Calculated properties

In the lab, ZnSe (P63mc) shows a band gap of 2.8 eV (wurtzite) and a band gap of 2.79 eV (wurtzite, 300 K, direct, light polarized normal to c, photoconductivity). DFT-HSE06 predicts that wurtzite ZnSe (P6_3mc, #186) has a theoretical Eg^dir of 2.51 eV and a theoretical fundamental gap including spin–orbit effects of 2.37 eV.
DFT-HSE06 predicts that DySbTe3 (P2/m, #10) (remark: 4f levels left out) has a theoretical Eg^dir of 1.06 eV and a theoretical fundamental gap including spin–orbit effects of 0.74 eV.
Experiment gives Zn3P2S8 (P-4n2) a band gap of 3.12 eV (optical). DFT-r2SCAN gives Zn3P2S8 (C2, #5) a theoretical Eg^dir of 1.45 eV.
r²SCAN+rVV10 gives InSbSe (P21/m) a theoretical Eg^dir of 1.11 eV.
DFT-HSE06 predicts that SnHPO4 (P2_1/c, #14) has a theoretical Eg^dir of 4.45 eV.
DFT-HSE06 predicts that In2Ti2O7 (Fd-3m) has a theoretical Eg^dir of 2.28 eV.
DFT-HSE06 predicts that chalcopyrite Ga0.5Al0.5As has a theoretical Eg^dir of 2.08 eV and a theoretical fundamental gap including spin–orbit effects of 1.97 eV.
DFT-HSE06 gives SrIn2Te2Se2 (Cccm, #66) a theoretical Eg^dir of 2.57 eV.
DFT-HSE06 gives Zn2TaN3 (Cmc21) a theoretical Eg^dir of 3.67 eV, a crystallographic density Dx of 7.71 g/cm3 and an energy above the convex hull of competing phases of -66 meV per atom.
DFT-HSE06 predicts that the strontium gallium aluminum sulfide SrGaAlS4 (P4/nbm, #125) has a theoretical Eg^dir of 4.10 eV.
DFT-HSE06 gives Pt4SeS3 (P-4m2) a theoretical Eg^dir of 1.58 eV.
In experiments on CaTaO2N (Pnma), the optical gap is 2.48 eV (powder, 298 K, approximate absorption onset, UV-Vis reflectance). In experiments on CaTaO2N (orthorhombic perovskite, Pnma), the band gap is 2.47 eV (powder, UV-vis diffuse reflectance). DFT-HSE06 predicts that CaTaO2N (Pmc2_1, #26) has a theoretical Eg^dir of 2.67 eV and a theoretical fundamental gap including spin–orbit effects of 2.58 eV.